Computed values

We ran DFT-r2SCAN on Li2Ba4SrGa2P4H2S2 (space group Imm2, no. 44) and found that its density is 4.37 g/cc, its E_compound − E_competing phases is 54 meV per atom and its cohesive energy per atom is 3.73 eV per atom.
We ran DFT-HSE06 on LaCo3O6 (lanthanum cobalt oxide) (space group C2/m, no. 12) and found that its theoretical min. direct gap is 4.19 eV.
We ran DFT-r2SCAN on monoclinic AlNbO4 (space group C2/m, no. 12) and found that its net spin moment is 0.00 μ_B/atom.
When BaAlGe (barium aluminum germanide) (space group P63/mmc, no. 194) (spin-orbit: if heavy) is calculated with anisotropic Eliashberg theory in r2SCAN, the Tc (anisotropic Eliashberg, r2SCAN, any SOC correction included) is 7.9 K.
When BaFe2O4 (barium iron oxide) (space group Cmc21, no. 36) is calculated with r2SCAN+U, the volume is 15.6 Å^3/atom. Measurements on it find a volume of 15.47 Å³/atom (diffraction).
When BiCu2O4 (bismuth copper oxide) (space group C2/c, no. 15) is calculated with r2SCAN+U, the max. atomic moment is 0.63 Bohr magnetons, the saturation magnetization is 0.00 T and the min(E_non-FM) − EFM is -11.2 meV per magnetic atom.
When the (151) face of Ta2NbB2 (tantalum niobium boride) (space group Cmmm, no. 65) is calculated with DFT-r2SCAN, the surface energy per unit area is 3.24 J m-2.
We ran Boltzmann equation in r2SCAN on low-temperature monoclinic BaBiO3 (space group P21/c) (temperature: 300) and found that its orientation-averaged phonon thermal conductivity at 300 K from r²SCAN Boltzmann transport calculations is 1.12 W/mK, its lowest directional κL at 300 K (r2SCAN, phonon BTE) is 1.02 W/mK, its max/min LTC anisotropy at 300 K (DFT-r2SCAN + BTE) is 1.20, its average phonon linewidth-to-frequency ratio at 300 K from the Boltzmann transport equation with r2SCAN is 7.63 % and its coherence fraction κC/(κP + κC) at 300 K from r2SCAN BTE calculations is 44.92 %. As measured, BaBiO3 (C2/m) has a thermal conductivity of 1.6 W/(m K) (295 K).
When BaGe2As2 (space group P42mc) (temperature: 300, bands: hse06, carriers: electrons, doping: 19) is calculated with perturbation theory (r2SCAN), the high-frequency dielectric constant used as input to AMSET is 12.4.
When PbNd3Hf3SbO14 (space group P3121, no. 152) (element: Pb) is calculated with r2SCAN, harmonic, the r2SCAN rms vibrational amplitude of Pb per Cartesian direction at 298 K is 0.112 Å.
When the (101) face of Ta-Ru compound Ta3Ru (space group P4/mmm, no. 123) is calculated with DFT-r2SCAN, the surface energy per unit area is 3.05 J m-2.
When CaAl2O4 (calcium aluminum oxide) (space group R3m, no. 160) is calculated with DFT-r2SCAN, the net spin moment is 0.00 μ_B/atom.